Formula; Space group; Case; experiment; Functional; Work function φ [eV]
(111)-oriented tetragonal Zr2Sn surface; #140; -; -; r2SCAN+rVV10; 3.99
(10-10)-oriented hexagonal LaTaSi3 surface; #194; -; -; DFT (r2SCAN); 3.92
(01-12)-oriented rhombohedral Hf5Tl2C3 surface; #166; -; -; DFT (r2SCAN); 3.71
Fe3GaAl2; P63/mmc; (11-20) surface; -; DFT (r2SCAN); 3.75
Ni2ZrAl; Fm-3m; (221) surface, no spin; -; DFT (r2SCAN); 3.60
Sr8Mn3N8; C2/m; (201) surface; -; DFT (r2SCAN); 1.91
V2Cu; Immm; (013) surface; -; DFT (r2SCAN); 4.63
(100)-oriented orthorhombic Pt3SnBi2 surface; #63; -; -; r2SCAN+rVV10; 4.37
Li2Au4In3; C2/m; (11-3) surface; -; DFT (r2SCAN); 4.02
Mo3Ir; Pm-3n; (100) surface; -; DFT (r2SCAN); 4.50
LaCu3Si2; C2/m; (101) surface; -; DFT (r2SCAN); 3.77
(22-1)-oriented monoclinic Mg2Ag5Ga3 surface; #15; -; -; DFT (r2SCAN); 4.17
(20-23)-oriented hcp Zr surface; -; -; Zr (P63/mmc): work function 4.05 eV (photoelectric measurement); DFT (r2SCAN); 3.56
(210)-oriented orthorhombic VCoSi surface; #62; -; -; DFT (r2SCAN); 4.83
(100)-oriented orthorhombic ordered Cu2Se2.5S0.5 surface; #59; -; -; DFT (r2SCAN); 5.38
(210)-oriented orthorhombic CaPdPb surface; #62; -; -; r2SCAN+rVV10; 3.54
(10-13)-oriented trigonal Zr2TiN3 surface; #164; -; -; DFT (r2SCAN); 2.51
RhSbAs; P21/c; (100) surface; -; DFT (r2SCAN); 4.86
VB; R-3m; (0001) surface; -; DFT (r2SCAN); 4.77
(103)-oriented tetragonal PrPd2As2 surface; #139; -; -; DFT (r2SCAN); 4.01
(01-12)-oriented rhombohedral Sc17TiB36 surface; #166; -; -; DFT (r2SCAN); 3.75
CuHg2Te3; Imm2; (010) surface; -; DFT (r2SCAN); 5.38
(110)-oriented tetragonal Ta5Mo surface; #123; -; -; DFT-LDA; 4.93
(311)-oriented monoclinic LiTi2S4 surface; #12; -; -; DFT (r2SCAN); 4.66